DFT results

With r²SCAN, we obtain for LiTiNO [P6̄m2, no. 187] a cell volume per atom of 10.0 Å³/atom.

With PET-OMat-S+D3(BJ) (machine-learned potential), we obtain for GeTe₂ (germanium ditelluride) [Fdd2, no. 43] ((001) in-plane biaxial strain of +1.5%) a cell volume per atom of 35.7 Å³/atom.

Calculations on Mg₅ZnO₆ [P2/m, no. 10] with PET-OMat-S (machine-learned potential) yield a cell volume per atom of 9.7 Å³/atom.

Calculations on YIn₂GaN₄ [P3m1, no. 156] with MS0 yield a cell volume per atom of 15.2 Å³/atom.

With PET-MAD-S 1.6 (machine-learned potential), we obtain for RbCdAs [P4/nmm, no. 129] a cell volume per atom of 29.6 Å³/atom.

Calculations on ordered ZnS₀.₅Te₀.₅ [P3m1, no. 156] with r²SCAN yield a cell volume per atom of 23.9 Å³/atom.

Calculations on ordered NaBr₀.₂₅Cl₀.₇₅ [Amm2, no. 38] with HSE06 yield a cell volume per atom of 32.7 Å³/atom.

With AM05, we obtain for Ru2PtNi [Cmmm] a cell volume per atom of 13.0 Å³/atom.

With r²SCAN+D3(BJ), we obtain for RbBaSrO₆I [R3, no. 146] (remark: doubtful) a cell volume per atom of 18.1 Å³/atom.

With r²SCAN, we obtain for CuO (cupric oxide) [P4₂/mmc, no. 131] (+2.4% uniaxial deformation along [001]) a cell volume per atom of 10.8 Å³/atom. In the lab, unstrained CuO (C2/c) shows a volume of 10.13 Å³/atom (diffraction).

With r²SCAN, we obtain for Ba2Rh4Ga2AsP [Amm2] a cell volume per atom of 21.1 Å³/atom.

With MEAM (force field), we obtain for Nb (niobium) [Fddd, no. 70] (external pressure of 6 GPa) (remark: doubtful: it relaxed to a cell whose proportions differ from the given one's by over 8%) a cell volume per atom of 17.4 Å³/atom. Measurements on Nb (Im-3m) at ambient pressure find a volume of 17.98 Å³/atom (diffraction).

With PBEsol, we obtain for Bi2O2S [P-3m1] (+1% biaxial strain in the (0001) plane) a cell volume per atom of 18.4 Å³/atom.

With LDA, we obtain for Ga2AlAs3 [P3m1] a cell volume per atom of 22.2 Å³/atom.

Calculations on Ba₃In₂O₆ [I4/mmm, no. 139] with r²SCAN yield a cell volume per atom of 17.4 Å³/atom. Experiment gives it a volume of 17.33 Å³/atom (diffraction).

With PBEsol, we obtain for CsRbLi2I4 [Imm2] (-2% biaxial strain in the (100) plane) a cell volume per atom of 38.7 Å³/atom.

Calculations on BaPdAlSi₂ [I4mm, no. 107] with WC yield a cell volume per atom of 20.4 Å³/atom.

With r²SCAN, we obtain for In5P4Sb [Imm2] a cell volume per atom of 27.4 Å³/atom.

With PBEsol, we obtain for K₂Mg₂Si₂O₇ [P3̄1m, no. 162] (external pressure of 1.5 GPa) a cell volume per atom of 11.2 Å³/atom.

Calculations on delta-AuSn [P6₃/mmc, no. 194] with HSE06 yield a cell volume per atom of 23.0 Å³/atom. Measurements on it find a volume of 22.35 Å³/atom (diffraction).

With GFN1-xTB (tight binding), we obtain for PbSi₇ [Cm, no. 8] a cell volume per atom of 24.0 Å³/atom.

Calculations on MAX-phase Ti₂GaN with LDA yield a cell volume per atom of 12.4 Å³/atom.

With MACE-MPA-0 (machine-learned potential), we obtain for NaIBr₂ [P6₃/mmc, no. 194] a cell volume per atom of 40.6 Å³/atom.

With r²SCAN+D3(BJ), we obtain for HgZn₃Se₂Te₂ [R3m, no. 160] (-1% uniaxial deformation along [11̄00]) a cell volume per atom of 26.6 Å³/atom.

With PET-OMAD-S (machine-learned potential), we obtain for Nb₂N (diniobium nitride) [P4₂/mnm, no. 136] a cell volume per atom of 13.4 Å³/atom.

Calculations on YInF4 [C2/c] with PBEsol yield a cell volume per atom of 18.6 Å³/atom.

Calculations on LiBiS₂ [R3̄m, no. 166] ((0001) in-plane biaxial strain of -0.75%) with PBEsol yield a cell volume per atom of 20.6 Å³/atom.

Calculations on Hf₂N₂S [P3̄m1, no. 164] with PBEsol yield a cell volume per atom of 13.9 Å³/atom.

Calculations on TaRuIrCo [Pmmm, no. 47] with PBEsol yield a cell volume per atom of 13.6 Å³/atom.

With r²SCAN, we obtain for wurtzite aluminum arsenide (external pressure of 3 GPa) a cell volume per atom of 22.1 Å³/atom. Experiment gives AlAs (F-43m) at ambient pressure a volume of 22.67 Å³/atom (diffraction).

With PBEsol, we obtain for LaCuSeTe [R3̄m, no. 166] a cell volume per atom of 26.1 Å³/atom.

Calculations on SrPt₃Cu₂ [P6/mmm, no. 191] with HSE12s+SOC yield a cell volume per atom of 17.5 Å³/atom.